DFT results

Within DFT-r2SCAN, Hf substituting for Y in C14 YOs2 (space group P63/mmc) (25% Hf) is found to have a lattice constant a of 5.241 Å, a c lattice constant of 8.837 Å, an average distance from the dopant site to its 16 nearest neighbors of 3.125 Å and a relative change in volume per atom of -2.026 %.
O incorporated on the N sublattice (next to 2 In and 4 Sc) in ordered Sc0.8In0.2N (space group C2/m) (1 in every 15 substituted) was studied in DFT-PBE, where its lattice constant a equals 10.66 Å, its cell length b equals 3.223 Å, its c lattice constant equals 7.879 Å, its average distance from the dopant site to its 6 nearest neighbors equals 2.334 Å and its relative change in volume per atom equals -0.145 %.
Within DFT-PBE, Be incorporated on the Al sublattice (site 2 of 3) in gallium aluminum arsenide (Ga4Al3As7) (space group Cm) (1 in every 6 substituted) is found to have a lattice constant a of 17.64 Å, a cell length b of 4.047 Å, a c lattice constant of 9.873 Å, an average distance from the dopant site to its 4 nearest neighbors of 2.302 Å and a relative change in volume per atom of -2.051 %.
As measured, CrYO3 (Pnma) has a = 5.519, b = 7.521, c = 5.232 Å (orthorhombic perovskite, 12 K, Pnma setting, neutron powder diffraction, on the paper's own axes) and a density of 5.746 g/cm³ (perovskite, from unit-cell volume). orthorhombic CrYO3 was studied in DFT-PBE (remark: not the ground state), where its lattice constant a equals 5.582 Å, its cell length b equals 7.591 Å, its c lattice constant equals 5.268 Å, its volumetric mass density equals 5.621 g cm⁻³, its mean distance to the closest neighbouring atom equals 2.048 Å and its smallest interatomic separation equals 1.997 Å.
Cd incorporated on the Al sublattice in LiRhAl2 intermetallic (space group Fm-3m) (1 in every 16 substituted) was studied in DFT-PBEsol, where its lattice constant a equals 6.029 Å, its average distance from the dopant site to its 8 nearest neighbors equals 2.661 Å and its relative change in volume per atom equals 1.369 %.
TiSn3S5Se3 (space group P3m1) was studied in PBE+D3(BJ), where its lattice constant a equals 3.660 Å and its c lattice constant equals 23.52 Å.
Al3PAs2 (space group P3m1) was studied in DFT (LDA), where its lattice constant a equals 3.943 Å and its c lattice constant equals 19.32 Å.
Within DFT-PBE, NbW6 intermetallic (space group C2/m) is found to have a lattice constant a of 18.40 Å, a cell length b of 4.518 Å, a c lattice constant of 2.764 Å, a volumetric mass density of 17.37 g cm⁻³, a mean distance to the closest neighbouring atom of 2.745 Å and a ∠(a, c) of the conventional cell of 95.77 °.
Within DFT-PBE, Ti incorporated on the Ta sublattice (next to 6 C) in MoTaCN (space group P3m1) (1 in every 8 substituted) is found to have a lattice constant a of 2.947 Å, a c lattice constant of 11.43 Å, an average distance from the dopant site to its 6 nearest neighbors of 2.244 Å and a relative change in volume per atom of -0.553 %.
In the lab, unstrained GeTe (R3m) shows a = 4.16, c = 10.677 Å (powder XRD). α-GeTe (space group R3m) (under +1.6% of biaxial strain in the (0001) plane) was studied in DFT-PBEsol, where its lattice constant a equals 4.230 Å and its c lattice constant equals 10.34 Å.
β-tin Si was studied in DFT-PBEsol, where its lattice constant a equals 4.764 Å and its c lattice constant equals 2.646 Å.
Li3Ag5 intermetallic (space group P3m1) was studied in DFT-PBE, where its lattice constant a equals 2.943 Å and its c lattice constant equals 18.58 Å.
Within DFT (LDA), ordered Ta0.6Nb0.4 (space group C2/m) is found to have a lattice constant a of 10.24 Å, a cell length b of 3.247 Å, a c lattice constant of 7.255 Å, a volumetric mass density of 14.14 g cm⁻³, a mean distance to the closest neighbouring atom of 2.790 Å and a ∠(a, c) of the conventional cell of 134.8 °.
Within DFT-PBE, a sheet of ZnTiO2Cl2 is found to have a lattice constant a of 3.368 Å, a cell length b of 3.737 Å and a vertical height h between the lowest and highest atoms of 5.420 Å.
Cr incorporated on the W sublattice in MoWSe2Te2 (space group P3m1) (1 in every 4 substituted) was studied in rev-vdW-DF2 (remark: doubtful), where its lattice constant a equals 3.412 Å, its c lattice constant equals 13.55 Å, its average distance from the dopant site to its 6 nearest neighbors equals 2.569 Å and its relative change in volume per atom equals -0.715 %.
Within DFT-PBEsol, Hf incorporated on the Ti sublattice in titanium gold copper silicide (Ti2AuCuSi4) (space group P-4m2) (1 in every 8 substituted) is found to have a lattice constant a of 3.635 Å, a c lattice constant of 8.691 Å, an average distance from the dopant site to its 12 nearest neighbors of 2.807 Å and a relative change in volume per atom of 1.275 %.
titanium vanadium aluminum oxide (TiVAl2O6) (space group R-3) was studied in DFT-PBEsol, where its lattice constant a equals 4.958 Å and its c lattice constant equals 14.13 Å.
Sb incorporated on the S sublattice (site 1 of 4) in niobium molybdenum sulfide (NbMo3S8) (space group Pmm2) (1 in every 16 substituted) was studied in PBE+D3(BJ), where its lattice constant a equals 3.183 Å, its cell length b equals 12.30 Å, its c lattice constant equals 5.492 Å, its average distance from the dopant site to its 3 nearest neighbors equals 2.832 Å and its relative change in volume per atom equals 2.477 %.
Within DFT-PBEsol, Fe2Co2PtNi intermetallic (space group Amm2) is found to have a lattice constant a of 3.517 Å, a cell length b of 3.646 Å, a c lattice constant of 10.84 Å, a volumetric mass density of 11.55 g cm⁻³, a mean distance to the closest neighbouring atom of 2.500 Å and a smallest interatomic separation of 2.480 Å.
ordered Cd0.5Mg0.5Te (space group P3m1) was studied in DFT-PBEsol, where its lattice constant a equals 4.573 Å and its c lattice constant equals 7.460 Å.
Within DFT-PBEsol, ordered Mg0.75Zn0.25O (space group R-3m) is found to have a lattice constant a of 2.993 Å, a c lattice constant of 29.24 Å, a volumetric mass density of 4.442 g cm⁻³, a mean distance to the closest neighbouring atom of 2.107 Å and a smallest interatomic separation of 2.097 Å.
barium copper hydride (Ba2CuH6) (space group Cmce) was studied in DFT-PBEsol, where its lattice constant a equals 14.61 Å, its cell length b equals 5.685 Å and its c lattice constant equals 5.687 Å.
In experiments on CaCo2P2 (I4/mmm), a = 3.858, c = 9.593 Å. Within DFT-PBE, calcium cobalt phosphide (CaCo2P2) (space group I4/mmm) is found to have a lattice constant a of 3.862 Å, a c lattice constant of 9.594 Å, a volumetric mass density of 5.103 g cm⁻³, a mean distance to the closest neighbouring atom of 2.395 Å and a smallest interatomic separation of 2.241 Å.
Se incorporated on the Sb sublattice in AlInPSb (space group R3m) (1 in every 7 substituted) was studied in DFT-PBE, where its lattice constant a equals 4.248 Å, its c lattice constant equals 21.30 Å, its average distance from the dopant site to its 4 nearest neighbors equals 2.685 Å and its relative change in volume per atom equals -0.993 %.